First-principles data

VCrGe2 (Cmmm); r²SCAN; atomic volume: 16 Å³ per atom
ordered Sc$_{0.6}$In$_{0.4}$N (C2/m); r²SCAN; atomic volume: 12 Å³ per atom
Heusler Rh2MnSn (Fm-3m); r²SCAN; atomic volume: 15 Å³ per atom [observed: volume = 15.20 Å³/atom (diffraction)]
SrCuS$_2$O$_6$ (P-1); r²SCAN; atomic volume: 14 Å³ per atom
Fe$_2$Al (P-3m1); GGA-PBEsol; atomic volume: 12 Å³ per atom
NbTeF$_2$ (P6/mmm); r2SCAN+rVV10; atomic volume: 26 Å³ per atom
Hg$_3$Cd$_4$Te$_6$I$_2$ (Cm); r2SCAN+rVV10; atomic volume: 36 Å³ per atom
FeNi2 (Cmmm); r²SCAN; atomic volume: 11 Å³ per atom
ordered Zr$_{0.5}$Ti$_{0.5}$O (P-6); r²SCAN; atomic volume: 12 Å³ per atom
Cr2SiOSe4 (C2/m); r2SCAN+rVV10; atomic volume: 21 Å³ per atom
Cr$_5$AlC$_4$ (P6$_3$/mmc); GGA-PBEsol; atomic volume: 9 Å³ per atom
Fe$_3$IrCd (Pmma); r²SCAN; atomic volume: 14 Å³ per atom
Cu$_2$FeF$_6$ (P-1); r2SCAN+U; atomic volume: 12 Å³ per atom
MgFeCu$_2$ (P-1); r²SCAN; atomic volume: 14 Å³ per atom
Na2Ti5Se8 (C2/m); r²SCAN; atomic volume: 21 Å³ per atom
Mn2InTiTe5 (P3); r2SCAN+rVV10; atomic volume: 31 Å³ per atom
Mg₃FeInN₄ (P2₁/c, No. 14); r²SCAN; atomic volume: 12 Å³ per atom
HgWI$_6$ (P4$_2$/mcm); r2SCAN+rVV10; atomic volume: 38 Å³ per atom
PbF$_2$ (Fm-3m); r²SCAN; atomic volume: 17 Å³ per atom [observed: volume = 18.02 Å³/atom (diffraction)]
MnNi$_6$Ge (Fm-3m); r²SCAN; atomic volume: 11 Å³ per atom
Mg$_2$Sc$_2$Te$_5$ (P-1); r²SCAN; atomic volume: 29 Å³ per atom
CaV$_4$CoInSi (Pmma); r²SCAN; atomic volume: 17 Å³ per atom
Ca3AlAs3 (Cmce); r²SCAN; atomic volume: 25 Å³ per atom
Ca$_2$Mg$_4$NiS$_7$ (R-3m); r²SCAN; atomic volume: 19 Å³ per atom